Calculated properties

We ran PBE on fluorite-type CoSi2 (Fm-3m) and found that its ΔEf is -0.47 eV/atom. As measured, it has a formation enthalpy of -0.3555 eV/atom.
We ran r2SCAN on Nb2Cr2CN (P4mm, tetragonal) and found that its ΔEf is -0.56 eV/atom.
We ran SevenNet-0+D3(BJ) (machine-learned potential) on BiTeCl (P63mc) and found that its ΔEf is -0.67 eV/atom. Measurements on BiTeCl (P63mc) find a formation enthalpy of -165 kJ/mol (give or take 0.023, at 298 K, from vapour pressures).
We ran PBE on Zr3Ti3NiAl2 (Amm2, orthorhombic) (remark: doubtful: it includes the strain energy of another functional's geometry) and found that its ΔEf is -0.27 eV/atom.
When SnPb2SiGe4 (I-4) is calculated with PBEsol, the ΔEf is 0.17 eV/atom.
We ran PBE+D3(BJ) on a sheet of W4SeS7 (R3m) (1 layer) and found that its ΔEf is -0.81 eV/atom.
We ran LDA on W2Mo2Se3Te5 (P3m1, trigonal) (remark: doubtful: it includes the strain energy of another functional's geometry) and found that its ΔEf is -0.27 eV/atom.
When a sheet of TiSnSSe3 (Cm) (1 layer) is calculated with PBE+D3(BJ), the ΔEf is -0.65 eV/atom.